Calculated properties

VUAgO₆ in P2₁/c was studied in r2SCAN+rVV10, where its ΔEf equals -2.49 eV/atom.

Within r2SCAN0, CrCa₇Sr₈O₁₆ in P1̄ is found to have a ΔEf of -2.94 eV/atom.

CaRb₂O₂ in I4̄2d was studied in r2SCAN meta-GGA, where its ΔEf equals -1.82 eV/atom.

Within r2SCAN+rVV10, ordered SnTe₀.₂₅Se₀.₇₅ in P2₁3 is found to have a ΔEf of -0.40 eV/atom.

BiSbO3 in P21 was studied in r2SCAN meta-GGA, where its ΔEf equals -1.35 eV/atom.

Within r2SCANh, InAuO₂ in R3̄m is found to have a ΔEf of -1.17 eV/atom.

Measurements on YGa (Cmcm) find a formation enthalpy of -140 kJ/mol (powder, high-temperature direct synthesis calorimetry). Within r2SCAN meta-GGA, YGa in Cmcm is found to have a ΔEf of -0.76 eV/atom.

Within r2SCAN meta-GGA, Ga₅Co₄Fe in P4/mmm is found to have a ΔEf of -0.15 eV/atom.

Cu₅TlS₃ in Cmcm was studied in r2SCAN meta-GGA, where its ΔEf equals -0.26 eV/atom.

SnPtTe in Pca2₁ was studied in r2SCAN+rVV10, where its ΔEf equals -0.58 eV/atom.

Within r2SCAN meta-GGA, RuScLaBaSiO₃ in P4/nmm is found to have a ΔEf of -2.65 eV/atom.

Within r2SCAN+D4, V₃SbTe₂ in Cmcm is found to have a ΔEf of -0.49 eV/atom.

Ag₂GeO₃ in Pbcm was studied in r2SCAN meta-GGA, where its ΔEf equals -0.96 eV/atom.

Within r2SCAN meta-GGA, CaYCuAs2 in P63mc is found to have a ΔEf of -1.27 eV/atom.

NiSbAsO₄ in Pbam was studied in r2SCAN+U, where its ΔEf equals -1.42 eV/atom.

Co₄Ti₃Sb₃ in Imm2 was studied in r2SCAN meta-GGA, where its ΔEf equals -0.46 eV/atom.